Computed values

compound, space group, case, observed, method, remark, net magnetic moment [μB/atom]
CoCuAl, Fmmm, -, -, GGA-PBEsol, -, 0.4
cubic RuCo, "Pm-3m, No. 221", -, -, r²SCAN, -, 2.1
EuZnAlP2, P21/m, -, -, GGA-PBE, -, 1.4
monoclinic FeSbS4, "Cm, No. 8", sheared by +6.75% between the [010] and [001] axes, -, PBE+D3(BJ), -, 0.0
cubic AgMo2Te4, "Fd-3m, No. 227", in the unit cell of Cr2AgTe4, -, GGA-PBE, -, 0.6
cubic perovskite TiEuO3, -, (110) plane strained biaxially by +1.2%, "unstrained TiEuO3 (I4/mcm): saturation moment per atom 1.386 μB (powder, in a saturating field, 1.3 K, saturation magnetisation above 1.4 T)", GGA-PBEsol, -, 1.4
cubic VO2, "Fd-3m, No. 227", -, -, GGA-PBEsol, -, 0.0
orthorhombic V3HfO8, "Pmm2, No. 25", -, -, GGA-PBE, -, 0.2
α-MnSO4, -, magnetic ordering: ferromagnetic, -, GGA-PBEsol, -, 0.8
ScMoMnCo, P4mm, -, -, r²SCAN, -, 0.7
tetragonal InMn2NaS4, "I-42m, No. 121", -, -, GGA-PBE, -, 0.0
Ag2FeAlF7, Imma, -, -, r²SCAN, -, 0.0
trigonal Ni3FeSi2, "P-3m1, No. 164", -, -, GGA-PBEsol, -, 0.2
FeCr2CSn, P4/mmm, -, -, GGA-PBE, doubtful, 0.7
CdCl2-type CoCl2, -, -, -, r2SCAN+rVV10, -, 1.0
AuCoSnF7, Cmcm, -, -, PBE+U, -, 0.0
tetragonal PtCo2Fe3, "P4/mmm, No. 123", -, -, GGA-PBEsol, -, 2.0
tetragonal NiCoFe2, "I-4m2, No. 119", "ε = +2.4% along [110], all other strain components zero", -, GGA-PBEsol, -, 1.8
tetrataenite (FeNi), -, "ε = +1% along [100], all other strain components zero", "unstrained Fe0.5Ni0.5 (alloy, Fm-3m): saturation moment per atom 1.69 μB (experimental value quoted from Swartzendruber et al.)", LDA, -, 1.6
orthorhombic NiFeB2, "Amm2, No. 38", -, -, GGA-PBEsol, -, 0.3
orthorhombic Co3Fe, "Pmm2, No. 25", (001) plane strained biaxially by +1%, -, TPSS, -, 1.8
rhombohedral CoCu3N, "R3m, No. 160", -, -, GGA-PBEsol, -, 0.1
trigonal V2SSe2Te, "P3m1, No. 156", -, -, PBE+D3(BJ), -, 0.3
tetragonal CrZrHfN3, "I4mm, No. 107", in the unit cell of HfZrTiN3, -, r²SCAN, -, 0.5